Calculated properties

Task: estimate the DFT-LDA result for substitutional H on the O site (site 8 of 8) in β-bismuth niobate (doped with 6.25% hydrogen).
Answer: calculated widest DOS gap near the Fermi level EF 2.381 eV and calculated energy gap between occupied and unoccupied states 0.000 eV
As measured, BiNbO4 (P-1) has an optical gap of 3.36 eV (at an unstated temperature, by diffuse reflectance, on a polycrystal).

Q: What does PET-MAD-S 1.6 (machine-learned potential) give for Ga8N2AsP3Sb2 (#5)?
A: The cell volume per atom is 19.5 Å³ per atom.

Q: What does HSE12+SOC give for Ba2SnSiS6 (#5)?
A: The calculated energy band gap is 3.44 eV.

Task: estimate the r²SCAN+SOC result for the (010) surface plane of Ca3YHf2As6 (#12) (11.9 Å thick film) (remark: doubtful: it includes the strain energy of another functional's geometry).
Answer: surface energy σ 1.15 J/m^2

Q: What does SCAN+rVV10 give for Be substituting for Ga (site 3 of 4) in In4Ga4P3As5 (P3m1) (1 in 12) (remark: doubtful: it includes the strain energy of another functional's geometry)?
A: The ΔE_sub is 0.54 eV.

Q: What does DFT (PBEsol) give for the (110) surface plane of ordered InSe0.5S0.5 (#31) (7.6 Å thick film) (remark: doubtful: a label or description may not fit the structure that was computed)?
A: The surface energy σ is 0.25 J/m^2.

Task: estimate the DFT (PBEsol) result for the (110) surface of LiVSi2O6 (C2/c) (12.5 Å film).
Answer: work function 4.18 eV

Q: What does r2SCAN meta-GGA give for Sc6Ge2PTe3 (#12)?
A: The electronic density of states near the Fermi level (within about 0.4 eV) is 0.271 states/eV per atom.

Q: What does HSE06 hybrid DFT give for substitutional Rh on the Ir site (site 2 of 3) in W2Ir5Pt (#38) (1 out of 20)?
A: The ΔE_sub is -0.09 eV.

Task: estimate the MS1 result for substitutional Sb on the Ge site (4-fold site) in Ti2IrGe2 (#12) (1 out of 12) (remark: doubtful: it includes the strain energy of another functional's geometry).
Answer: ΔE_sub 1.14 eV

Task: estimate the DFT (PBEsol) result for La2PtAs (Cmcm).
Answer: ΔEf -1.24 eV atom⁻¹

Q: What does DFT (PBEsol) give for Ba3RuPd4Au4 (#3)?
A: The ΔEf is -0.38 eV atom⁻¹.

Q: What does HSEsol give for TaRe3S4Te4 (R3m)?
A: The electronic density of states near the Fermi level (within about 0.4 eV) is 0.288 states/eV per atom.

Task: estimate the r2SCAN meta-GGA result for SrAu2ZnAl (#22).
Answer: electronic density of states near the Fermi level (within about 0.4 eV) 0.444 states/eV per atom

Q: What does r2SCAN meta-GGA give for substitutional As on the Te site (site 1 of 3) in Cd6STe5 (#21) (1 out of 20) (remark: doubtful: a missing or small moment may come from starting with too little spin, or none)?
A: The calculated widest DOS gap near the Fermi level EF is 1.041 eV and the calculated energy gap between occupied and unoccupied states is 0.000 eV.

Q: What does HISS give for the (11-20) surface of MgCd3Se3Te (P3m1) (6.5 Å film)?
A: The calculated smallest direct gap is 2.922 eV.